Computed values

Li₂NiFe₂O₅ (space group C2/m); r2SCAN+U; formation enthalpy: -1.65 eV atom⁻¹
W26S53 (space group P1); r2SCAN+D4; compression modulus: 48 GPa
Ni5Pt7 (space group P4/mmm); DFT-r2SCAN; V/N: 13.5 Å3/atom
CuBe₄O₅ (space group Imma); DFT-HSE06; V/N: 7.4 Å3/atom
MnO (space group P6₃/mmc); r2SCAN+U; formation enthalpy: -1.93 eV atom⁻¹; vs experiment: MnO (Fm-3m): formation enthalpy = -385.2 kJ/mol (powder, tabulated thermochemical value)
TaFe2 (space group P63/mmc); DFT-r2SCAN; maximum atomic magnetic moment μ_max: 2.55 μ_B; net magnetization: 1.24 T; modulus of the electron spin polarization P(EF): 35 %; ferromagnetic stabilization energy relative to the lowest competing magnetic order: 43.5 meV per magnetic atom
Ag₂InSbO₆ (space group Pnnn); PET-OMat, harmonic, on a structure that the potential relaxed and DFT didn't; lowest Γ-point optical phonon frequency from a machine-learned potential (negative if imaginary): 53 cm^-1; highest zone-centre mode wavenumber from an ML force field neglecting LO/TO splitting: 629 cm^-1; phonon ω_min over cell-doubling q (ML potential, < 0 if imaginary): 48 cm^-1; imaginary soft-mode frequency from an ML potential (most negative value, 0 if none): 0 cm^-1; maximum phonon frequency (machine-learning potential): 629 cm^-1; average phonon frequency from a machine-learning interatomic potential: 285 cm^-1
MgTi₂CN₂ (space group P-3m1); PBEsol+DMFT at 600 K with a fixed double counting, paramagnetic; band gap of the paramagnetic state from DMFT: 0.0 eV; DMFT mass renormalization: 1.05; γ_DMFT per f.u.: 0.7 mJ/(mol K²); largest single-axis instantaneous local moment from dynamical mean-field theory: 1.49 μ_B; largest PM-state long-lived site magnetic moment along one axis calculated with DMFT: 0.04 μ_B
Mn4CoGa (space group P42/mmc), (101) surface; DFT-r2SCAN; E_surf: 1.82 J/m²
Mo₃Cr (space group P4/nmm), (102) face; DFT-r2SCAN; electron work function: 4.12 eV
InMo₃N₅ (space group P3m1); DFT-r2SCAN; mass density: 7.90 g/cm^3; E_hull (compound itself excluded from the hull): 23 meV per atom; atomization energy per atom: 5.24 eV atom⁻¹; density of states at the Fermi level: 0.14 per eV per atom
InAlNbSe5 (space group P1); r2SCAN+rVV10; V/N: 25.4 Å3/atom
Co₂RhSi (space group P-3m1); DFT-r2SCAN (remark: the magnetic order is undecided); net magnetic moment μ: 0.84 Bohr magnetons per atom
Sr₂ZnI₆ (space group P-31m); DFT-r2SCAN; V/N: 44.2 Å3/atom
ZnZrN (space group I4/mmm); DFT-r2SCAN; mass density: 6.57 g/cm^3; E_hull (compound itself excluded from the hull): 346 meV per atom; atomization energy per atom: 4.94 eV atom⁻¹; density of states at the Fermi level: 0.40 per eV per atom
WBeC (space group Pnma); DFT-r2SCAN; modulus of rigidity: 150 GPa; elastic modulus: 385 GPa
NbSeO₄ (space group Pnma); HSE06+D3; calculated Eg (direct): 3.38 eV; mass density: 4.70 g/cm^3
Be₃Al₂C₃ (space group P3m1), (01-11) face; DFT-r2SCAN (remark: may be polar); E_surf: 2.00 J/m²
Nb5Si2 (space group P-1); DFT-r2SCAN; net magnetic moment μ: 0.00 Bohr magnetons per atom
NaLiC₂O₄·8H₂O (space group P-1); r2SCAN+rVV10; V/N: 7.7 Å3/atom
KCo₃Ru₄O₁₂ (space group P-1), NSP calculation; DFT-r2SCAN; V/N: 10.7 Å3/atom
Ba₂Sr₄V₃W₃O₁₈ (space group R-3); r2SCANh (remark: the magnetic order is undecided); net magnetic moment μ: 0.00 Bohr magnetons per atom
A15 Ti₃Sb; DFT-r2SCAN; mass density: 6.17 g/cm^3; atomization energy per atom: 4.59 eV atom⁻¹; density of states at the Fermi level: 0.636 per eV per atom
BaY₃InSi₂ (space group P2₁/c); DFT-r2SCAN; formation enthalpy: -0.70 eV atom⁻¹